Computed values

Zr6RuCd2 in P-62m / r²SCAN / mean atomic volume: 22 Å3/atom
CuMo8 in I4/mmm, uniaxial strain ε = +1.5% along [110] / HSE / mean atomic volume: 15 Å3/atom
CsRbNiC2 in P-6m2 / HSE / mean atomic volume: 26 Å3/atom
SiAs2O7 in P63/m / HSE / mean atomic volume: 13 Å3/atom
HgCN2 in P21/c / r²SCAN+rVV10 / mean atomic volume: 15 Å3/atom [observed: volume 15.25 Å³/atom (diffraction)]
Ba2Au3In4Ga in P-4m2, -0.5% biaxial strain in the (100) plane / GGA-PBEsol / mean atomic volume: 25 Å3/atom
Li2CaPbCl6 in R3, uniaxial strain ε = -3% along [0001] / GGA-PBEsol / mean atomic volume: 23 Å3/atom
HfTiCoSi2 in I-4m2 / MACE-MPA-0 (machine-learned potential) / mean atomic volume: 16 Å3/atom
YbFeIn5 in P4/mmm / GGA-PBEsol (remark: not the ground state) / mean atomic volume: 22 Å3/atom
BaPdZn3 in Pm-3m / SG4 / mean atomic volume: 23 Å3/atom
RbPbBr3 in Pnma / r²SCAN / mean atomic volume: 36 Å3/atom
PtCu3 in P4/nmm / r²SCAN / mean atomic volume: 13 Å3/atom
Ba6MgAu in I4/mmm / r²SCAN / mean atomic volume: 50 Å3/atom
PbC2O4 in C2/c / r²SCAN+rVV10 / mean atomic volume: 13 Å3/atom
MgLa2CrO6 in R-3 / r²SCAN / mean atomic volume: 12 Å3/atom
SrCa2Cu9 in R-3m / GGA-PBEsol / mean atomic volume: 16 Å3/atom